First-principles data

r2SCAN+U gives trigonal Sr3Fe2TeO9 (space group P-3m1) a largest atomic moment of 3.83 μB, a magnetisation of 0.00 T and a lead of parallel spins over the best other order of -263 meV per magnetic atom.
r2SCAN meta-GGA predicts that Heusler Co2MnGa has a largest atomic moment of 2.95 μB, a magnetisation of 1.12 T, a size of the spin polarisation at Fermi level of 19 % and a lead of parallel spins over the best other order of 26 meV per magnetic atom. As measured, it has an ordered moment of 3 μB (L21, for Mn) and a saturation moment per atom of 1.012 μB (L21 full Heusler (Cu2MnAl type), magnetometry).
r2SCAN+U gives monoclinic Sr5Mn2O9 (space group Cm) a largest atomic moment of 2.54 μB, a magnetisation of 0.00 T and a lead of parallel spins over the best other order of -9 meV per magnetic atom.
r2SCAN+U predicts that hexagonal CsV2F6 (space group P63/mmc) has a largest atomic moment of 1.89 μB, a magnetisation of 0.00 T and a lead of parallel spins over the best other order of -10.9 meV per magnetic atom.
r2SCAN+rVV10 predicts that tetragonal PbCuO2 (space group P4/nmm) has a largest atomic moment of 0.47 μB, a magnetisation of 0.00 T and a lead of parallel spins over the best other order of -45 meV per magnetic atom.
r2SCAN meta-GGA predicts that orthorhombic CoNi5Ir (space group Cmcm) has a largest atomic moment of 1.99 μB, a magnetisation of 0.95 T, a size of the spin polarisation at Fermi level of 68 % and a lead of parallel spins over the best other order of 11 meV per magnetic atom.
r2SCAN meta-GGA predicts that orthorhombic URuB4 (space group Cmmm) has a largest atomic moment of 1.53 μB, a magnetisation of 0.00 T, a size of the spin polarisation at Fermi level of 0.0 % and a lead of parallel spins over the best other order of -5 meV per magnetic atom.
r2SCAN meta-GGA predicts that hexagonal Yb2FeP2 (space group P63/mmc) has a largest atomic moment of 2.61 μB, a magnetisation of 0.00 T, a size of the spin polarisation at Fermi level of 0.0 % and a lead of parallel spins over the best other order of -45.5 meV per magnetic atom.
r2SCAN+rVV10 predicts that NaVBr3 (space group R32) has a largest atomic moment of 2.57 μB, a magnetisation of 0.00 T and a lead of parallel spins over the best other order of -60 meV per magnetic atom.
r2SCAN+rVV10 predicts that chalcopyrite AgFeSe2 (space group I-42d) has a largest atomic moment of 3.43 μB and a magnetisation of 0.00 T.
r2SCAN meta-GGA gives rhombohedral Li3Cr3S4I4 (space group R3m) (remark: the magnetic order is undecided) a largest atomic moment of 2.82 μB, a magnetisation of 0.31 T and a lead of parallel spins over the best other order of 0.0 meV per magnetic atom.
r2SCAN meta-GGA gives antiperovskite Co3ZnN a largest atomic moment of 1.18 μB, a magnetisation of 0.81 T, a size of the spin polarisation at Fermi level of 35 % and a lead of parallel spins over the best other order of 42 meV per magnetic atom.